crystal	space group	system	method	remark	result	experiment
ZrSnS<sub>4</sub>	#10	2D sheet, 1 layer	LDA	doubtful: it includes the strain energy of another functional's geometry	formation energy from the elements -0.97 eV/atom	-
Sn<sub>2</sub>GeSi	#8	(010) facet, 5.5 Å film	PBEsol	-	surface energy γ 0.41 J m⁻²	-
KTlCl2	P-3m1	-	LDA	doubtful: it includes the strain energy of another functional's geometry	formation energy from the elements -1.60 eV/atom	-
Ga3Al3Sb5P	Cm	-	PBE+D3(BJ)	doubtful: it includes the strain energy of another functional's geometry	formation energy from the elements -0.12 eV/atom	-
normal spinel magnesium orthostannate	#227	vanadium on the Sn site, 1 in 4	PBEsol+U	-	total magnetic moment per cell 0.999 μ_B; maximum atom-resolved spin moment 0.953 μ_B	-
VSi<sub>3</sub>C<sub>4</sub>	#156	B on the C site (B<sub>C</sub>) (site 4 of 4), 1 in 16	SevenNet-l3i5 (machine-learned potential)	-	substitutional energy 1.36 eV	-
ruthenium(IV) oxide	#136	(001) facet, 7.7 Å film	PBE	doubtful: it includes the strain energy of another functional's geometry	surface energy γ 1.84 J m⁻²	-
PdNi<sub>2</sub>	#164	neutral O interstitial (O<sub>i</sub>), 27-atom cell	PBE	-	maximum atomic displacement in the host lattice 0.270 Å	-
C54 TiSi2	Fddd	-	r²SCAN	-	electronic density of states near the Fermi level (within about 0.2 eV) 0.343 states/eV per atom	-
Zr<sub>2</sub>TaC<sub>3</sub>	#164	(10-10) facet, 11.2 Å film	PBEsol	-	surface energy γ 3.66 J m⁻²	-
ScInN<sub>2</sub>	#59	-	PET-MAD-S 1.6 (machine-learned potential)	-	incompressibility 192 GPa	-
rock-salt BaO	Fm-3m	(001) surface, 5.5 Å film	LDA	-	IP 3.30 eV	BaO (Fm-3m): ionisation energy = 5 eV (photoemission threshold)
rutile magnesium fluoride	-	-	HSE06@PBE	-	theoretical lowest direct band-gap energy E<sub>dir</sub> 9.459 eV	band gap = 12.4 eV (reflectance)
NiPt	#166	(10-10) facet, 3.8 Å film	LDA	-	mean nearest-neighbor separation 2.450 Å; geometric slab thickness excluding atomic radii 2.757 Å; shortest interatomic distance 2.354 Å	-
HfZr3CN3	Amm2	-	optB88-vdW	-	formation energy from the elements -1.86 eV/atom	-
Au3Cd	Pm-3m	-	MS2	doubtful	average Fermi velocity 11.23 10⁵ m/s	-
TiNb<sub>2</sub>CN<sub>2</sub>	#107	-	MACE-MPA-0 (machine-learned potential)	-	lowest optical-branch frequency at the BZ center (negative for an imaginary mode) 108.7 cm⁻¹	-
TiMoS<sub>2</sub>Se<sub>2</sub>	#156	-	r2SCAN+rVV10	-	electronic density of states near the Fermi level (within about 0.4 eV) 0.203 states/eV per atom	-
B2 RuTi	-	(110) facet, 13.1 Å film	r2SCAN+rVV10	-	electronic density of states near the Fermi level (within about 0.2 eV) 0.577 states/eV per atom	-
B2 nickel monoaluminide	-	(110) facet, 12.0 Å film	LDA	-	surface energy γ 1.87 J m⁻²	-
ZrNb<sub>2</sub>CN<sub>2</sub>	#12	Hf on the Zr site (Hf<sub>Zr</sub>), 1 in 5	r²SCAN	-	substitutional energy -0.14 eV	-
CoPtNi	#156	-	EAM (force field)	-	incompressibility 187 GPa	-
Ti2AlN	P63/mmc	Sn substituting for Ti, 1 in 16	r²SCAN	-	substitutional energy 4.42 eV	-
Na3As-type sodium phosphide	-	(0001) facet, 17.5 Å film	r²SCAN	-	conduction band minimum below the vacuum level 1.77 eV	-
MnCoNi<sub>6</sub>	#123	neutral Mn monovacancy (V<sub>Mn</sub>), 32-atom cell	PBE	-	mean outward relaxation of the nearest neighbours around the defect -0.036 Å; maximum atomic displacement in the host lattice 0.054 Å	-
cubic rubidium hexaiodoplatinate	-	-	HSE06	-	theoretical bandgap energy 1.10 eV	optical gap = 1.33 eV (powder)
stannic oxide	#186	2D sheet, 3 layers	LDA	-	electron effective mass 0.27 m_0	-
rock-salt lead(II) selenide	#225	Bi on the Pb site (Bi<sub>Pb</sub>), 6.25% Bi	LDA	-	theoretical energy separation between the highest filled and lowest empty states 0.000 eV	-
CsLiTeO4	I-4	(100) surface, 9.1 Å film	PBE+D3(BJ)	-	IP 6.72 eV	-
L10 PdPt	-	-	MACE-MPA-0 (machine-learned potential)	-	cell volume per atom 15.4 A^3/atom	-
Ca<sub>2</sub>PtZn	#38	(010) facet, 4.2 Å film	PBE	-	electronic density of states near the Fermi level (within about 0.2 eV) 0.374 states/eV per atom	-
Ir<sub>5</sub>Co<sub>3</sub>Al<sub>8</sub>	#38	Pd on the Ir site (Pd<sub>Ir</sub>) (site 2 of 5), 10% Pd	LDA	-	lattice constant a 2.927 Å; cell parameter along the b axis 5.837 Å; c lattice constant 23.32 Å; ⟨d⟩ from the doped site to its 8 NNs 2.569 Å; change in average atomic volume 0.272 %	-